compound	symmetry	system	measured	functional	volume [Å³ per atom]
KS8	I4/mmm	-	-	DFT-HSE06	31.9
SO2	P21, monoclinic	1.5 GPa	SO2 (Aea2) at ambient pressure: volume = 18.45 Å³/atom (143 K, diffraction)	r2SCAN+D3(BJ)	15.9
In3AlAs2P2	Pmm2	-	-	DFT-PBEsol	25.3
TiPtGe	P-6m2, hexagonal	-	-	DFT-r2SCAN	15.4
W2AuPd3	Pmm2, orthorhombic	[001] axis strained uniaxially by +0.8%	-	MS-PBEl	15.1
zinc-blende ZnS	F-43m	-	volume = 19.78 Å³/atom (diffraction)	PET-MAD-S 1.6 (machine-learned potential)	19.6
La2Zn2PSbO2	P4mm, tetragonal	[100] axis strained uniaxially by +3%	-	DFT-r2SCAN	20.1
AuPt	Pmmn, orthorhombic	-	-	DFT-PBEsol	16.0